Calculated properties

GGA-PBEsol run on TiVSi (space group R3m), pressure: 3 GPa finished: density of electronic states g(E) within roughly 0.4 eV on either side of the Fermi level = 0.934 states/eV per atom
GGA-PBEsol run on Mn₃Ni₆InGa₂ (space group P3̄m1), -1.2% (0001) biaxial strain finished: density of electronic states g(E) within roughly 0.4 eV on either side of the Fermi level = 0.680 states/eV per atom, spin polarization near the Fermi level = -26.81 %, maximum atom-resolved spin moment = 3.397 Bohr magnetons
GGA-PBEsol run on MnFePtNi (space group P4mm), +3% (100) biaxial strain finished: density of electronic states g(E) within roughly 0.4 eV on either side of the Fermi level = 0.898 states/eV per atom, maximum atom-resolved spin moment = 3.188 Bohr magnetons
GGA-PBEsol run on WSeO₆ (space group Cmm2), constrained to the WMoO₆ lattice finished: density of electronic states g(E) within roughly 0.4 eV on either side of the Fermi level = 0.400 states/eV per atom
LDA run on Sb₂PI (space group P3m1), pressure: 1.5 GPa finished: density of electronic states g(E) within roughly 0.4 eV on either side of the Fermi level = 0.423 states/eV per atom
r²SCAN run on Ta₅W₂C₇ (space group R3̄m), pressure: 2.5 GPa finished: density of electronic states g(E) within roughly 0.4 eV on either side of the Fermi level = 0.342 states/eV per atom
GGA-PBE run on ZrMoIr₂Si₂ (space group Pmc2₁), pressure: 8 GPa finished: density of electronic states g(E) within roughly 0.4 eV on either side of the Fermi level = 0.487 states/eV per atom
GGA-PBE run on Ni (space group Fm3̄m), spin-unpolarized (remark: doubtful: the average over energy may be far from the value at the Fermi level itself, and can even change the other way) finished: density of electronic states g(E) within roughly 0.4 eV on either side of the Fermi level = 2.182 states/eV per atom
GGA-PBEsol run on Al₄HfZrC₅ (space group R3m), +1.2% (0001) biaxial strain finished: density of electronic states g(E) within roughly 0.4 eV on either side of the Fermi level = 0.158 states/eV per atom, ΔE vs. the undeformed cell = 4.909 meV atom⁻¹, direction-averaged in-plane stress σip (positive for tension) = 5.472 GPa
GGA-PBEsol run on LiTi₈O₁₃ (space group R3̄), pressure: 8 GPa finished: density of electronic states g(E) within roughly 0.4 eV on either side of the Fermi level = 0.283 states/eV per atom
vdW-DF2 run on CuSnO3 (space group Pca21) finished: density of electronic states g(E) within roughly 0.4 eV on either side of the Fermi level = 0.327 states/eV per atom
GGA-PBEsol run on GaB₁₂C₂ (space group R3̄m), +1.2% uniaxial deformation along [0001] (remark: doubtful: the average over energy may be far from the value at the Fermi level itself, and can even change the other way) finished: density of electronic states g(E) within roughly 0.4 eV on either side of the Fermi level = 0.127 states/eV per atom
rev-vdW-DF2 run on MoTeO6 (space group Pmn21), -2% biaxial strain in the (010) plane (remark: doubtful) finished: density of electronic states g(E) within roughly 0.4 eV on either side of the Fermi level = 0.164 states/eV per atom
GGA-PBEsol run on Nb2CN (space group Cmmm), +1.5% shear strain between [010] and [001] finished: density of electronic states g(E) within roughly 0.4 eV on either side of the Fermi level = 0.397 states/eV per atom, ΔE vs. the undeformed cell = 1.084 meV atom⁻¹, shear stress component = 2.098 GPa
RPBE run on FeNiO2 (space group C2/m), -1% uniaxial strain along [010] (remark: doubtful: the average over energy may be far from the value at the Fermi level itself, and can even change the other way) finished: density of electronic states g(E) within roughly 0.4 eV on either side of the Fermi level = 0.737 states/eV per atom
r²SCAN run on ZrNi6Si6 (space group P6/mmm), +1.5% uniaxial strain along [0001], other dimensions held finished: density of electronic states g(E) within roughly 0.4 eV on either side of the Fermi level = 0.556 states/eV per atom, ΔE vs. the undeformed cell = 3.825 meV atom⁻¹, axial stress under uniaxial loading (tensile positive) = 6.689 GPa
TPSS run on MgCuO₂ (space group Pm) finished: density of electronic states g(E) within roughly 0.4 eV on either side of the Fermi level = 0.568 states/eV per atom, spin polarization near the Fermi level = -54.06 %, maximum atom-resolved spin moment = 0.607 Bohr magnetons
GGA-PBE run on ZrV₂N₃ (space group C2/m) (remark: doubtful: the run may have ended in a false, metastable or unconverged electronic or spin state) finished: density of electronic states g(E) within roughly 0.4 eV on either side of the Fermi level = 0.674 states/eV per atom, maximum atom-resolved spin moment = 0.000 Bohr magnetons
SCAN run on LiAgGa₂ (space group P2/m) finished: density of electronic states g(E) within roughly 0.4 eV on either side of the Fermi level = 0.260 states/eV per atom
GGA-PBEsol run on ordered Hf₀.₂₅Zr₀.₂₅Ti₀.₅GeSi (space group C222), +1.5% uniaxial deformation along [010] finished: density of electronic states g(E) within roughly 0.4 eV on either side of the Fermi level = 0.364 states/eV per atom, ΔE vs. the undeformed cell = 3.300 meV atom⁻¹, axial stress under uniaxial loading (tensile positive) = 4.929 GPa
WC run on TiSiGe (space group C2/m) finished: density of electronic states g(E) within roughly 0.4 eV on either side of the Fermi level = 0.333 states/eV per atom
GFN1-xTB (tight binding) run on WTi₂VS₈ (space group Cmm2), +3.6% (001) biaxial strain (remark: doubtful: it relaxed to a cell whose proportions differ from the given one's by over 8%) finished: density of electronic states g(E) within roughly 0.4 eV on either side of the Fermi level = 1.378 states/eV per atom, ΔE vs. the undeformed cell = 20.16 meV atom⁻¹, direction-averaged in-plane stress σip (positive for tension) = 4.670 GPa
optB88-vdW run on TiNiSi-type MnNiGe, +2.4% uniaxial deformation along [010] finished: density of electronic states g(E) within roughly 0.4 eV on either side of the Fermi level = 0.552 states/eV per atom, spin polarization near the Fermi level = -36.08 %, maximum atom-resolved spin moment = 2.970 Bohr magnetons
GGA-PBE run on Hf₂Ti₃Mo₃N₈ (space group Pm), +1% uniaxial deformation along [001] finished: density of electronic states g(E) within roughly 0.4 eV on either side of the Fermi level = 0.366 states/eV per atom, ΔE vs. the undeformed cell = 0.945 meV atom⁻¹, axial stress under uniaxial loading (tensile positive) = 2.832 GPa
GGA-PBE run on filled skutterudite LaFe₄P₁₂ (remark: doubtful) finished: density of electronic states g(E) within roughly 0.4 eV on either side of the Fermi level = 0.284 states/eV per atom
r²SCAN+D3(BJ) run on Ta4Se5S3 (space group Cm) finished: density of electronic states g(E) within roughly 0.4 eV on either side of the Fermi level = 0.521 states/eV per atom
PBE+D3(BJ) run on ordered Zr₀.₅Ti₀.₅SeS (space group P3m1), +1% equibiaxial strain in (0001), other strain components zero finished: density of electronic states g(E) within roughly 0.4 eV on either side of the Fermi level = 0.235 states/eV per atom, ΔE vs. the undeformed cell = 1.700 meV atom⁻¹, direction-averaged in-plane stress σip (positive for tension) = 1.347 GPa
GGA-PBEsol run on MnB2 (space group P6/mmm), at 20 GPa finished: density of electronic states g(E) within roughly 0.4 eV on either side of the Fermi level = 0.286 states/eV per atom, maximum atom-resolved spin moment = 1.959 Bohr magnetons [expt.: MnB2 (P6/mmm) at ambient pressure: ordered moment 2.6 μB (for Mn, by neutron diffraction)]
LDA run on NbWS₂Se₂ (space group Pm), +1.5% [010] uniaxial strain, lateral dimensions fixed finished: density of electronic states g(E) within roughly 0.4 eV on either side of the Fermi level = 0.381 states/eV per atom
GGA-PBEsol run on Pb₃HfNb₂O₉ (space group Cmmm), constrained to the Pb₃HfTi₂O₉ lattice finished: density of electronic states g(E) within roughly 0.4 eV on either side of the Fermi level = 0.288 states/eV per atom
GGA-PBEsol run on FeSb3 (space group Im-3) finished: density of electronic states g(E) within roughly 0.4 eV on either side of the Fermi level = 0.744 states/eV per atom, spin polarization near the Fermi level = -59.68 %, maximum atom-resolved spin moment = 0.897 Bohr magnetons
rVV10 run on ZrMo₃Te₈ (space group Pm), +1.2% uniaxial deformation along [001] finished: density of electronic states g(E) within roughly 0.4 eV on either side of the Fermi level = 0.535 states/eV per atom, ΔE vs. the undeformed cell = 0.420 meV atom⁻¹, axial stress under uniaxial loading (tensile positive) = 0.364 GPa